Simulation summary

r2SCAN predicts that In$_{2}$Hg$_{3}$Mg (No. 187) has a theoretical band gap E$_{g}$ of 0.0 eV.
PBE predicts that Au$_{3}$Rb$_{4}$I$_{7}$ (No. 12) has a total magnetic moment per atom of 0.0 μ_B/atom.
r2SCAN gives Be$_{2}$PdMn (No. 225) a ρ of 6.76 g/cm³, a decomposition energy ΔE$_{d}$ (compound minus competing phases) of 47 meV per atom, an atomization energy per atom of 4.09 eV/atom and a density of states at the Fermi level of 0.28 per eV per atom.
r2SCAN+U gives CsFe2O4 (I-4) a total magnetic moment per atom of 0.1 μ_B/atom.
r2SCAN gives Zr2RuCd (Fm-3m) a total magnetic moment per atom of 0.0 μ_B/atom.
r2SCAN predicts that Th2Pt2Sn (Cmmm) has a total magnetic moment per atom of 0.0 μ_B/atom.
r2SCAN+rVV10 predicts that Cd$_{2}$CsSe$_{3}$ (No. 4) has a total magnetic moment per atom of 0.0 μ_B/atom.
DD-r2SCANH predicts that NaLi4F5 (I4/mmm) has a DD-r²SCANH E$_{g}$(min. direct) − E$_{g}$(fundamental) of 0.00 eV.
r2SCAN+rVV10 predicts that Mn$_{2}$O$_{5}$P (No. 15) has a formation enthalpy of -2.3 eV/atom.
PBE predicts that Ca$_{4}$LiB$_{3}$N$_{6}$ (No. 229) has a ρ of 2.60 g/cm³, a decomposition energy ΔE$_{d}$ (compound minus competing phases) of -33 meV per atom and an atomization energy per atom of 5.41 eV/atom. Experimentally, it has a density of 2.615 g/cm³ (cubic, X-ray density).
PBE predicts that KNO$_{3}$ (No. 113) has a formation enthalpy of -1.0 eV/atom. Experiment gives KNO3 (Pnma) a formation enthalpy of -494.5 kJ/mol (298.15 K, National Bureau of Standards evaluation of thermochemical measurements).
r2SCAN+D4 gives As$_{2}$Te (No. 164) a total magnetic moment per atom of 0.0 μ_B/atom.
r2SCAN predicts that VTa$_{2}$TiC$_{4}$ (No. 139) has a largest atom-resolved magnetic moment of 0.91 μ_B, a saturation magnetization of 0.00 T, a magnitude of the spin polarization at the Fermi level of 0.0 % and an energy by which FM order is favored over the best competing order of -53 meV per magnetic atom.
r2SCAN predicts that BeMgNa$_{2}$H$_{6}$ (No. 2) has a formation enthalpy of -0.3 eV/atom.
r2SCAN+U gives V$_{11}$Rb$_{6}$O$_{28}$ (No. 8) a ρ of 3.59 g/cm³ and a decomposition energy ΔE$_{d}$ (compound minus competing phases) of 39 meV per atom.
r2SCAN gives PbRh$_{3}$B (No. 221) a volume of 14 A^3/atom.
HSE06 gives TlAgOF2 (Cmcm) a theoretical band gap E$_{g}$ of 0.8 eV.
r2SCAN+U predicts that ZrCoI$_{4}$Br$_{2}$ (No. 12) has a total magnetic moment per atom of 0.0 μ_B/atom.
HSE06 predicts that Ag2PdO2 (Immm) has a theoretical band gap E$_{g}$ of 1.1 eV.
a learned potential, on a structure that the potential relaxed and DFT didn't predicts that Na4SiO4 (I-42m) has a MLIP-relaxed volume (no DFT relaxation) of 12.89 A^3/atom, an energy of formation ΔE$_{f}$ from a machine-learned interatomic potential at the geometry optimized with that potential rather than DFT of -2.254 eV/atom and a MLIP energy above competing phases (MLIP-relaxed structure, no DFT relaxation) of 126 meV per atom. Experimentally, Na4SiO4 (P-1) has a volume of 12.71 Å³/atom (diffraction). Experimentally, Na4SiO4 (monoclinic) has a formation enthalpy of -2106 kJ/mol, or -2.425 eV/atom (298 K).
HSE06 predicts that AlAsO$_{4}$ (No. 20) has a theoretical band gap E$_{g}$ of 6.2 eV.
r2SCAN+U predicts that Ti$_{2}$CoBa$_{2}$O$_{7}$ (No. 15) has a ρ of 5.08 g/cm³ and a decomposition energy ΔE$_{d}$ (compound minus competing phases) of 159 meV per atom.
r2SCAN+U gives Cs3MnO2(SeO3) (P-1) a volume of 23 A^3/atom.
r2SCAN+rVV10 predicts that NbTe$_{2}$I$_{2}$ (No. 2) has a formation enthalpy of -0.5 eV/atom.
r2SCAN predicts that γ-Li$_{3}$N has a volume of 8 A^3/atom. When Li3N (P6/mmm) is measured, the volume is 11.36 Å³/atom (diffraction).
r2SCAN+U+rVV10 gives MnGe$_{3}$O$_{7}$ (No. 148) a formation enthalpy of -1.9 eV/atom.
r2SCAN predicts that NiFeSb$_{2}$ (No. 58) has a total magnetic moment per atom of 0.0 μ_B/atom.
r2SCAN+rVV10 gives elpasolite UNaCs$_{2}$Cl$_{6}$ (remark: the magnetic order is undecided) a total magnetic moment per atom of 0.3 μ_B/atom.
r2SCAN predicts that Sr2Cu9Ga8 (R-3m) has a ρ of 7.41 g/cm³, a decomposition energy ΔE$_{d}$ (compound minus competing phases) of 58 meV per atom, an atomization energy per atom of 3.45 eV/atom and a density of states at the Fermi level of 0.38 per eV per atom.
r2SCAN+U predicts that Mo$_{3}$Fe$_{3}$Li$_{2}$O$_{8}$ (No. 12) (remark: the magnetic order is undecided) has a total magnetic moment per atom of 0.0 μ_B/atom.
r2SCAN predicts that ReCr$_{2}$O$_{6}$ (No. 162) has a ρ of 7.25 g/cm³, an atomization energy per atom of 5.59 eV/atom and a density of states at the Fermi level of 0.226 per eV per atom.
r2SCAN+U gives Mo$_{3}$Li$_{4}$O$_{8}$ (No. 160) a ρ of 5.15 g/cm³ and a decomposition energy ΔE$_{d}$ (compound minus competing phases) of 60 meV per atom.